Crystal, Space group, Case, Method, Remark, Result, experiment
palladium boride Pd4B, "C2/c, #15", -, DFT-r2SCAN, -, modulus of elasticity in shear 38 GPa; Young's modulus E 106 GPa, -
zinc hafnium oxide Zn2HfO4, "C2/m, #12", copper at an interstitial site, "r2SCAN, against HSE06's band edges", -, donor ionization energy 0.28 eV; ionisation energy of the defect's deepest level with respect to the closer band edge 1.38 eV; acceptor transition level relative to the valence band maximum 4.27 eV, -
hexagonal C40 TiSi2, -, (10-11)-oriented surface, DFT-PBEsol, -, work function φ 4.64 eV, TiSi2 (Fddd): work function 4 eV
tantalum vanadium carbide TaV2C, "C2221, #20", -, DFT-r2SCAN, -, formation enthalpy -0.41 eV per atom, -
copper magnesium gallium sulfide CuMg2GaS4, "I-42m, #121", -, DFT-HSE06, -, calculated energy gap 2.98 eV, -
C5H7ON3S·3H2O, "P-1, #2", silicon at the carbon position, "r2SCAN+rVV10, against HSE06's band edges", -, donor ionization energy 3.56 eV; acceptor transition level relative to the valence band maximum 3.03 eV; ionisation energy of the defect's deepest level with respect to the closer band edge 1.18 eV; peak emission energy Eem of the defect 2.52 eV; classical carrier capture barrier ΔEb 3.11 eV, -
tungsten germanide W5Ge3, "I4/mcm, #140", -, DFT-r2SCAN, -, total magnetic moment per atom 0.00 μB per atom, -
CaAs2O6, "P-31m, #162", -, DFT-HSE06, -, calculated lowest direct bandgap 6.16 eV; calculated electronic band gap Eg with SOC included 5.85 eV; volumetric mass density 4.60 g/cm^3; decomposition energy (negative if stable) -69 meV atom⁻¹, -
NiAs-type CoAs, -, -, DFT-r2SCAN, -, K0 145 GPa, "CoAs (MnP-type orthorhombic, Pnma): bulk modulus 123 GPa (high-pressure diffraction)"
monoclinic Cu2GeS3, Cc, -, DFT-HSE06, -, calculated lowest direct bandgap 1.20 eV, band gap 1.59 eV (exciton photoluminescence)
Th-Cu compound ThCu2, "P6/mmm, #191", -, DFT-r2SCAN, -, total magnetic moment per atom 0.00 μB per atom, -
Sc3GeC, "Pm-3m, #221", -, DFT-r2SCAN, -, modulus of elasticity in shear 91 GPa; Young's modulus E 215 GPa, -
NaGaO2, Pbca, -, DFT-r2SCAN, -, volume 12.9 Å3/atom, "volume 13.04 Å³/atom (295 K, diffraction)"
Ti5Al2C2N, R-3m, -, DFT-r2SCAN, -, volume 12.9 Å3/atom, -
calcium yttrium sulfide CaY2S4, "Pnma, #62", -, DFT-HSE06, -, calculated lowest direct bandgap 2.72 eV; calculated electronic band gap Eg with SOC included 2.72 eV; volumetric mass density 3.47 g/cm^3; decomposition energy (negative if stable) 25 meV atom⁻¹, "density 3.48 g/cm³ (Yb3S4 type, low-temperature modification, X-ray)"
bismuth indium selenide BiInSe3, "R3m, #160", -, vdW-DF-cx, -, formation enthalpy -0.44 eV per atom, -
Ca2AlSnSi2O9F, "P1, #1", -, DFT-HSE06, -, calculated lowest direct bandgap 5.75 eV, -
lanthanum palladium selenide La5PdSe4, "I4/mmm, #139", -, r2SCAN+rVV10, -, total magnetic moment per atom 0.00 μB per atom, -
ZnAlAsSe, "R3m, #160", -, r2SCAN+rVV10, -, hydrogenic donor binding energy 21.2 meV; aB* of a hydrogen-like donor 34.5 Å; static relative permittivity εr screening a point charge 9.8, -
rubidium cadmium tin phosphide Rb2Cd3SnP4, "P-3m1, #164", -, HSE06+D3, -, formation enthalpy -0.34 eV per atom, -
inverse Heusler Fe2CoSi, -, "(1 1 0)-oriented surface, slab: large", RPBE, -, E_ads(C) from RPBE 1.56 eV; E_ads(O) from RPBE -0.37 eV; RPBE adsorption energy of C relative to that of O 1.933 eV, -
KTlCO3, "P-3m1, #164", -, r2SCAN+rVV10, -, total magnetic moment per atom 0.00 μB per atom, -
VO2(B), C2/m, -, r2SCANh, -, volume 11.3 Å3/atom, volume 11.42 Å³/atom (diffraction)
NaMnGe2O6, "C2/c, #15", (1 0 0)-oriented surface, r2SCAN+U, -, E_surf 0.92 J m⁻², -
calcium oxide CaO, -, without spin polarization, r2SCAN+rVV10, -, formation enthalpy -3.28 eV per atom, "CaO (cubic, Fm-3m): formation enthalpy -635.1 kJ/mol (298 K)"
CdInAsTe, "R3m, #160", (11-20)-oriented surface, DFT-r2SCAN, -, IP 5.30 eV, -
Hf-Au compound HfAu2, "I4/mmm, #139", -, DFT-PBEsol, -, modulus of elasticity in shear 41 GPa; Young's modulus E 115 GPa, -
barium strontium titanium oxide BaSrTi2O6, "I4mm, #107", barium self-interstitial, a hydrogen-like model (on r2SCAN's band mass), a hydrogen-like estimate, donor ionisation energy EC − ED calculated with HSE06 0.00 eV; HSE06 depth of the defect's deepest level from the nearer band edge 0.00 eV, -
CdIn4Sb4S, "Cm, #8", -, r2SCAN+rVV10, -, total magnetic moment per atom 0.00 μB per atom, -
CsDySiS4, "P212121, #19", -, DFT-r2SCAN, -, formation enthalpy -1.68 eV per atom, -
CrP3O9, Cc, -, r2SCAN+U+rVV10, the magnetic order is undecided, total magnetic moment per atom 0.23 μB per atom, -
vanadium molybdenum oxide V3MoO6, "R3, #146", -, r2SCANh, -, calculated lowest direct bandgap 1.21 eV; volumetric mass density 5.52 g/cm^3; decomposition energy (negative if stable) 18 meV atom⁻¹, -